In the lab, PtSi (Pnma) shows a work function of 5.4 eV (300 K). We ran WC on the orthorhombic PtSi (001) surface (thickness t = 12.0 Å) and found that its work function φ is 4.70 eV.

We ran HSE06@PBE on the trigonal InAl₂Sb₃ (112̄0) surface (P3m1) (thickness t = 6.7 Å) and found that its calculated bandgap is 0.66 eV.

We ran r²SCAN on the neutral Si vacancy (VSi) (next to 9 Si, 3 Ti and 2 Zr) in orthorhombic ZrTiSi₄ (F222) (36-atom supercell, elemental reference states) (remark: doubtful: it includes the strain energy of another functional's geometry) and found that its E_f is 1.99 eV.

When the (010) surface of PdIn2 (I4/mmm) (9.1 Å film) is calculated with LDA, the work function φ is 4.56 eV.

When the orthorhombic CrTaO₄ (100) surface (Pmn2₁) (thickness t = 4.5 Å) is calculated with WC, the maximum local spin moment is 3.045 μ_B.

When a neutral P vacancy in Ga2PAs (Cm) (under -0.75% of biaxial strain in the (11-20) plane ({110} on the underlying cubic axes), 36-atom cell) is calculated with PBEsol, the mean radial displacement of the defect's first coordination shell (positive outward) is -0.234 Å and the largest displacement magnitude among host-lattice atoms is 0.760 Å.

We ran r²SCAN on tetragonal Fe₅Co₂Ni₃ (P4/mmm) (remark: doubtful: it includes the strain energy of another functional's geometry) and found that its enthalpy of formation is -0.04 eV/atom.

We ran PBE on the monoclinic Pt₃Ni₄ (100) surface (C2/m) (thickness t = 16.0 Å) and found that its surface energy γ is 2.02 J m-2.

We ran LDA on orthorhombic HfWCo₂Si₂ (Pmc2₁) (remark: doubtful: it includes the strain energy of another functional's geometry) and found that its enthalpy of formation is -0.73 eV/atom.

We ran PBEsol on a slab model of the (110) surface of AuIn₂ (approx. thickness 9 Å, Cd instead of the outermost Au) and found that its work function φ is 4.11 eV.

We ran PBEsol on tetragonal BVS₄ (I4̄) and found that its enthalpy of formation is -0.44 eV/atom.

We ran PBE on the (110) surface of V2CrFe (P4/mmm) (8.1 Å film) (remark: doubtful) and found that its D(E) averaged from about 0.2 eV below to about 0.2 eV above EF is 1.159 states/eV per atom.

When CoNiGeSi (Pmn21) is calculated with PET-OMat-S (machine-learned potential), the Hill shear modulus is 66.49 GPa and the VRH Young's modulus is 175.4 GPa.

When the rhombohedral FePd (101̄0) surface (R3̄m) (thickness t = 4.7 Å) is calculated with PBE, the mean NN distance is 2.490 Å, the geometric slab thickness excluding atomic radii is 3.551 Å and the shortest interatomic distance is 2.372 Å.

When orthorhombic Sn₂Si₃Ge₅ (Imm2) is calculated with GFN1-xTB (tight binding), the B0 is 71 GPa.

As measured, Sn3SSe5 (alloy, P-3m1) has an optical gap of 1.41 eV (300 K, piezoreflectance). When trigonal Sn₃SSe₅ (P31m) is calculated with HSE06@PBE, the calculated maximum gap around the Fermi energy is 1.374 eV and the calculated energy gap between occupied and unoccupied states is 1.374 eV.

When hexagonal TaMoS₂Se₂ (P6̄m2) (-3% biaxial strain in the (0001) plane, indexed on the ordered cell) is calculated with PBE+D3(BJ) (remark: doubtful), the D(E) averaged from about 0.4 eV below to about 0.4 eV above EF is 0.436 states/eV per atom.

When the hexagonal SiSn (0001) surface (P6̄m2) (hydrogen-terminated film, 7.0 Å thick) is calculated with PBEsol, the electron affinity χ is 4.17 eV.

When In3Al2P5 (R3m) is calculated with PET-MAD-S 1.6 (machine-learned potential), the lowest zone-center optical phonon frequency (negative if imaginary) is 43.00 1/cm.

We ran PBEsol on the rhombohedral Al₂NP (112̄0) surface (R3m) (thickness t = 6.9 Å) and found that its VBM depth below vacuum is 5.28 eV.

We ran PBE on F at the O position (FO) (6-fold site) in tetragonal Sr₂NiWO₆ (I4/m) (substitution level 1/18) (remark: doubtful: it includes the strain energy of another functional's geometry) and found that its substitution energy E_sub is -0.43 eV.

We ran r²SCAN on Cl at the Te position (ClTe) in cubic Mg₃ZnTe₄ (P4̄3m) (substitution level 1/16) (remark: doubtful) and found that its substitution energy E_sub is 0.46 eV.

When AlB3N4 (P-43m) is calculated with PBE, the low-frequency dielectric constant is 8.8.

When the (110) facet of sinoite (Si₂N₂O) (thickness t = 9.4 Å) is calculated with PBE+D2, the VBM depth below vacuum is 6.67 eV.